Computed values

At the DFT (r2SCAN) level, YScIn2N4 (space group C2/m) (+2.4% biaxial strain in the (001) plane, other dimensions held) shows a static dielectric constant of 85.8. According to DFT (LDA), orthorhombic NiCu3 (space group Pmmm) has a density of states within about 0.2 eV of the Fermi level of 0.485 states/eV per atom and a mean Fermi velocity of 5.079 10⁵ m/s. According to PET-OMat-S (machine-learned potential), tetragonal VW2TiSi8 (space group P4/mmm) (remark: without LO-TO splitting) has a highest zone-center phonon frequency of 401 cm⁻¹. According to TASK, In2GaAlSb4 (space group Pm) has a calculated smallest direct gap of 0.545 eV. According to DFT (r2SCAN), PdFeOTe (space group P4/nmm) (-1% uniaxial strain along [110]) (remark: doubtful: it relaxed to a cell whose proportions differ from the given one's by over 8%) has a volume of 17.0 Å³ per atom. At the WC level, gamma TiAl (strained +3.6% in shear between [001] and [110]) (remark: without LO-TO splitting) shows a highest zone-center phonon frequency of 322 cm⁻¹. At the PET-MAD-S 1.6 (machine-learned potential) level, triclinic RbSnScF6 (space group P1) (remark: doubtful; without LO-TO splitting) shows a highest zone-center phonon frequency of 570 cm⁻¹. According to DFT (PBEsol), orthorhombic VIr5 (space group Cmmm) has a volume of 13.8 Å³ per atom. According to DFT (r2SCAN), orthorhombic Hf2CN (space group Pmma) has a density of 13.21 g/cm³, a mean distance to the nearest neighbour of 2.288 Å, a lattice constant a of 5.415 Å, a lattice constant b of 3.209 Å, a lattice constant c of 5.543 Å and a mean distance from the Hf site to its 6 nearest neighbours of 2.293 Å. At the DFT (r2SCAN) level, monoclinic NaLiMg2I6 (space group Cm) shows a formation energy of -1.41 eV per atom. At the PET-OMat-S (machine-learned potential) level, hexagonal LaZnCd (space group P63/mmc) shows an elastic Debye temperature of 188.0 K. At the r²SCAN+SOC level, Cs2Pb2Br3Cl3 (space group Cm) shows a calculated band gap of 2.63 eV. In experiments on CsPbBr1.5Cl1.5 (alloy, Pnma), the band gap is 2.6 eV (diffuse reflectance). At the DFT (r2SCAN) level, CaMgTl2BrCl5 (space group P1) (at 3 GPa) shows a volume of 25.5 Å³ per atom. According to r²SCAN+rVV10, Cs2SrMnBr6 (space group P-3m1) has a mean electron effective mass of 1.65 electron masses. According to PBEsol+D3(BJ), trigonal TlSnSe3 (space group P-31m) has a volume of 26.1 Å³ per atom. According to DFT (r2SCAN), hexagonal ZrVP (space group P-62m) (lattice parameters set to ZrMoP values) has a density of states within about 0.2 eV of the Fermi level of 0.316 states/eV per atom, a spin polarisation near the Fermi level of -35.07 % and a largest spin moment on one atom of 1.465 μB.